NbO(PO4) (P42/mbc, no. 135)
functional: r²SCAN
static dielectric constant κ: 7.5

Cs2ZrSeCl4 (Immm, no. 71)
functional: r²SCAN
static dielectric constant κ: 6.5

PON (Pna21)
functional: HSE
static dielectric constant κ: 5.0

LiAl(CN2)2 (I-42d, no. 122)
functional: r2SCAN+D4
static dielectric constant κ: 5.3

NbReO6 (R3, no. 146)
functional: r²SCAN
static dielectric constant κ: 66.1

CdAsS3 (C2/m, no. 12)
functional: r2SCAN+rVV10
static dielectric constant κ: 10.9

KLaCdAs2 (Cmc21, no. 36)
functional: r2SCAN+rVV10
static dielectric constant κ: 16.6

PbICl (R-3m, no. 166)
functional: r2SCAN+rVV10
static dielectric constant κ: 18.6

Th2AsO5F (P-1, no. 2)
functional: r2SCAN+rVV10
static dielectric constant κ: 12.8

CuHS (P2/c)
functional: r2SCAN+D4
static dielectric constant κ: 8.0

Cs2GeBrCl3 (Aem2, no. 39)
functional: r2SCAN+rVV10
static dielectric constant κ: 14.4

KAs4O6Br (P6/mmm)
functional: r2SCAN+rVV10
static dielectric constant κ: 10.4

ZnIBr3 (Fddd, no. 70)
functional: r2SCAN+rVV10
static dielectric constant κ: 7.9

PbHgBr4 (C2/m, no. 12)
functional: r2SCAN+rVV10
static dielectric constant κ: 17.0

double perovskite LiSr2ReO6 (I4/m, no. 87)
functional: r²SCAN
static dielectric constant κ: 21.8

half-Heusler ZrPdSn
functional: r²SCAN
static dielectric constant κ: 22.4

Sb2SiO5 (P21/c, no. 14)
functional: GGA-PBEsol
static dielectric constant κ: 16.5

Pb(SCN)Cl (P-1)
functional: r²SCAN
static dielectric constant κ: 18.8

LuGaF6 (P42/mcm)
functional: r²SCAN
static dielectric constant κ: 13.9

LiBe2F5 (Ccc2, no. 37)
functional: r2SCAN+rVV10
static dielectric constant κ: 3.3

HgCl2 (Pnma, no. 62)
functional: r2SCAN+rVV10
static dielectric constant κ: 7.5
observed: static permittivity = 6.52

KMgPO4 (Pna21, no. 33)
functional: r2SCAN+rVV10
static dielectric constant κ: 5.4

Li2TaSbO6 (R3)
functional: r²SCAN
static dielectric constant κ: 22.7

Rb2MoO4 (C2/m)
functional: r²SCAN
static dielectric constant κ: 6.4

LiGeBr3 (R-3, no. 148)
functional: r2SCAN+rVV10
static dielectric constant κ: 20.7

Na4Al3Si3O12I (P-43n)
functional: r²SCAN
static dielectric constant κ: 5.2

Rb2CaHfO4 (P2/c, no. 13)
functional: r²SCAN
static dielectric constant κ: 13.8

Mg9Se8I2 (R-3m)
functional: r2SCAN+rVV10
static dielectric constant κ: 13.8

LiCuO2 (C2/m, no. 12)
functional: r²SCAN
static dielectric constant κ: 13.5

NaBiMo2O8 (I-4)
functional: r2SCAN+rVV10
static dielectric constant κ: 36.0
observed: Na0.5Bi0.5MoO4 (tetragonal scheelite, I41/a): static permittivity = 34.4 (ceramic, microwave dielectric measurement)

NbP5O15 (P1)
functional: r²SCAN
static dielectric constant κ: 8.3

CuScOS (P4/nmm, no. 129)
functional: GGA-PBEsol
static dielectric constant κ: 42.3